Computed values

calcium molybdate (P4/nbm) / DFT-r2SCAN / calculated band gap 3.30 eV [experiment: CaMoO4 (tetragonal scheelite, I41/a): band gap 4.5 eV (single crystal, optical absorption)]
Hf$_5$CN$_4$ (I4/mmm), neutral missing Hf atom (next to 1 C and 5 N), simulation box of 50 atoms / DFT-HSE06 / density of states within about 0.4 eV of the Fermi level 0.205 states/eV per atom
In2Ga4Te3S3 (Cm), sheet, 2 layers / r²SCAN+D3(BJ) / calculated smallest direct gap 1.389 eV
Zr$_2$Pd$_2$InSb (I-42d) / PET-OMAD-S (machine-learned potential) / shear modulus (Hill average) 51.40 GPa / Young's modulus (Hill average) 135.2 GPa / elastic constant C11 181.3 GPa / elastic constant C12 93.63 GPa / elastic constant C13 92.13 GPa / elastic constant C33 179.0 GPa
PbCd$_4$SeTe$_4$ (Fmmm) / DFT-r2SCAN / volume 28.4 Å³/atom
YPt$_5$As (P4/mmm), neutral missing Y atom, 28-atom simulation cell, with respect to the elemental phases / DFT-HSE06 (remark: doubtful: it includes the strain energy of another functional's geometry) / formation energy 5.94 eV
Hf$_2$Se$_3$ (P2$_1$/m) / DFT-r2SCAN / volume 23.2 Å³/atom
KCd$_2$F$_5$ (Immm), O substitutional on F (3-fold site), 1-in-20 replacement / PBEsol0 (remark: doubtful: the cell isn't fully relaxed) / calculated widest gap near the Fermi level 3.787 eV / calculated gap between filled and empty levels 3.787 eV / net spin moment of the cell 1 μB / largest spin moment on one atom 0.882 μB
Mg$_2$RhAu (Fm-3m), (110) surface plane, d$_{slab}$ = 8.9 Å / DFT-PBEsol / density of states within about 0.2 eV of the Fermi level 0.460 states/eV per atom
Bi$_2$Te$_2$S (P-1) / BEEF-vdW / calculated widest gap near the Fermi level 0.256 eV / calculated gap between filled and empty levels 0.256 eV [experiment: Bi2Te2S (R-3m): band gap 0.22 eV (polycrystal, from the Seebeck coefficient against temperature)]
Cs$_2$NiBrCl$_5$ (I4mm), Te substitutional on Br, 1-in-4 replacement / GAM (remark: doubtful: it includes the strain energy of another functional's geometry) / substitution energy -3.10 eV
Co$_3$Pd (I4/mmm), (100) surface plane, d$_{slab}$ = 5.4 Å / DFT-PBEsol / magnetic moment 1.50 μB/atom
BaAs$_3$ (P2$_1$/c), (010) surface plane, d$_{slab}$ = 11.7 Å / r²SCAN+D3(BJ)-ATM / calculated band gap 0.00 eV
FeCo$_2$PtNi$_4$ (P4mm), neutral missing Ni atom (next to 4 Co, 4 Ni and 4 Pt), 32-atom simulation cell, with respect to the elemental phases / DFT-PBEsol / formation energy 1.61 eV
CaTaIr (P4/nmm), (101) surface plane, d$_{slab}$ = 7.5 Å / optPBE-vdW / work function 3.84 eV
Au$_4$In$_3$SbO$_8$ (R-3m) / SevenNet-0 (machine-learned potential) / volume 15.8 Å³/atom